Calculated properties

When trigonal ordered AlAs0.5Sb0.5 in P3m1, no. 156 is calculated with DFT-HSE06, the calculated Eg (direct) is 0.917 eV.
We ran DFT-PBEsol on GaAl2B2N5 in Imm2 and found that its lowest q = 0 optical phonon frequency ν_opt (minus sign if imaginary) is 158.3 cm-1, its mean high-frequency relative permittivity is 5.023, its directionally averaged lattice thermal conductivity κL at room temperature is 77.19 W m-1 K-1, its average lattice thermal conductivity of the isotopically pure crystal at room temperature is 80.67 W m-1 K-1 and its polarization-averaged long-wavelength refractive index is 2.241.
When trigonal In1 Na1 Se2 in P-3m1, no. 164 (-1% (0001) biaxial strain) is calculated with DFT-PBEsol, the E_strained − E_unstrained is 1.653 meV atom⁻¹ and the average in-plane stress (tensile positive) is -1.125 GPa.
When trigonal Co1 Ni1 P4 W2 in P-3m1, no. 164 is calculated with DFT-HSE06, the ΔEf is -0.52 eV per atom.
We ran DFT-HSE06 on cubic Cu1 Li1 Pt2 in Fm-3m, no. 225 (remark: without LO-TO splitting) and found that its ω_max(Γ) is 428 cm-1.
We ran TM on orthorhombic B4 In2 N3 P3 in C222, no. 21 (remark: doubtful: it includes the strain energy of another functional's geometry) and found that its ΔEf is -0.04 eV per atom.
When unstrained Cu1 O1 (C2/c) is measured, the volume is 10.13 Å³/atom (diffraction). When tetragonal Cu1 O1 in P4_2/mmc, no. 131 (uniaxial strain ε = -2.4% along [100]) is calculated with DFT-PBEsol, the V/N is 10.6 Å^3/atom.
We ran DFT-PBEsol on triclinic F6 Ga1 Rb1 Sn1 in P1, no. 1 and found that its V/N is 16.6 Å^3/atom.
When monoclinic ordered In0.5Al0.5BN2 in Pm, no. 6 (uniaxial strain ε = -0.75% along [001]) is calculated with DFT-r2SCAN, the E_strained − E_unstrained is 0.699 meV atom⁻¹ and the tension-positive uniaxial stress is -3.087 GPa.
When hexagonal ordered YCuGe0.5Sn0.5 in P-6m2, no. 187 is calculated with SevenNet-l3i5 (machine-learned potential), the lowest q = 0 optical phonon frequency ν_opt (minus sign if imaginary) is -69.89 cm-1.
When tetragonal Ba1 Si3 Zn1 in I4mm, no. 107 is calculated with DFT-r2SCAN, the V/N is 20.6 Å^3/atom.
When Rh2CuTi3 in Cmmm is calculated with DFT-HSE06, the DOS within ~0.2 eV of EF is 0.502 states/eV per atom.
We ran DFT-r2SCAN on orthorhombic Au1 La1 Pd4 in Cmmm, no. 65 and found that its DOS within ~0.2 eV of EF is 0.468 states/eV per atom, its Drude ħω_p (rms average over x, y and z) is 4.057 eV and its direction-averaged ρλ is 16.78 10⁻¹⁶ Ω m².
When unstrained CdSnO3 (ilmenite, R-3) is measured, the band gap is 3.07 eV. We ran DFT-HSE06 on ilmenite CdSnO3 in R-3 (+0.75% uniaxial strain along [11-20]) and found that its calculated Eg (direct) is 2.879 eV, its E_strained − E_unstrained is 0.414 meV atom⁻¹ and its tension-positive uniaxial stress is 1.369 GPa.
We ran mBEEF on orthorhombic Cs2 Pd1 Se2 in Immm, no. 71 and found that its electron effective mass is 1.04 m0.
When orthorhombic ordered Sc0.25Ga0.25Al0.5N in Pmm2, no. 25 (+1.5% (001) biaxial strain) is calculated with DFT-r2SCAN, the maximum first-shell Al–neighbour separation r_max is 1.922 Å and the perpendicular strain ε⊥ along the (001) normal is -1.912 %.
We ran WC on Zr4CoAg in P4/mmm and found that its calculated band-gap energy is 0.00 eV.
When orthorhombic Ag1 In1 S1 Te1 in I2_12_12_1, no. 24 is calculated with DFT-r2SCAN, the lowest q = 0 optical phonon frequency ν_opt (minus sign if imaginary) is 17.11 cm-1.
When tetragonal Cu1 Hf3 in P4/mmm, no. 123 is calculated with optPBE-vdW, the lowest q = 0 optical phonon frequency ν_opt (minus sign if imaginary) is 77.66 cm-1.
We ran LAK on tetragonal C1 Si7 in P-4m2, no. 115 (-0.8% (110) biaxial strain) and found that its calculated Eg (direct) is 0.199 eV.
Experiment gives unstrained GdScO3 (Pnma) a volume of 12.47 Å³/atom (diffraction). When orthorhombic GdScO3 (uniaxial strain ε = +2% along [100]) is calculated with DFT-r2SCAN, the V/N is 12.6 Å^3/atom.
We ran PET-OMAD-S (machine-learned potential) on cubic Ga1 Hg1 Ir1 Rh1 in F-43m, no. 216 and found that its lowest q = 0 optical phonon frequency ν_opt (minus sign if imaginary) is 125.7 cm-1.
When orthorhombic C2 Ge6 Pb1 Si7 in Imm2, no. 44 (uniaxially strained by +1.6% along [001], zero transverse strain) is calculated with BEEF-vdW, the DOS within ~0.4 eV of EF is 0.214 states/eV per atom.
When cubic Al1 Hf1 Ir1 Mg1 in F-43m, no. 216 is calculated with DFT-PBEsol, the lowest q = 0 optical phonon frequency ν_opt (minus sign if imaginary) is 139.2 cm-1, the mean high-frequency relative permittivity is 18.03, the polarization-averaged long-wavelength refractive index is 4.246 and the birefringence (ne − no) is 0.000.
We ran DFT-PBEsol on tetragonal As1 Ba1 P1 Ru2 in I4mm, no. 107 and found that its bulk modulus B0 is 92 GPa.
We ran DFT-r2SCAN on cubic Fe1 Ge1 Os1 Rh1 in F-43m, no. 216 and found that its net spin moment is 1.10 μB/atom.
When tetragonal Al1 Fe8 in I4/mmm, no. 139 is calculated with DFT (LDA) (remark: doubtful: it includes the strain energy of another functional's geometry), the ΔEf is 0.01 eV per atom.
When rhombohedral B1 Br2 Mg1 O3 Rb1 Zn1 in R3, no. 146 is calculated with DFT-r2SCAN, the electron effective mass is 0.45 m0.
When monoclinic La4 N2 O3 in C2/m, no. 12 is calculated with r²SCAN+D3(BJ)-ATM, the calculated Eg (direct) is 2.071 eV.
When cubic ordered W0.75Mo0.25 in Pm-3n, no. 223 is calculated with OFR2, the calculated band-gap energy is 0.00 eV.
When tetragonal Cu1 Ir2 Zr1 in P4/mmm, no. 123 is calculated with DFT-PBEsol, the ΘD (elastic) is 364.5 K.
We ran DFT-PBEsol on orthorhombic Au2 Y3 in Cmmm, no. 65 and found that its lowest q = 0 optical phonon frequency ν_opt (minus sign if imaginary) is 61.02 cm-1, its electron-phonon coupling parameter is 0.672 and its electron mean free path (EMFP) at room temperature is 2.880 nm.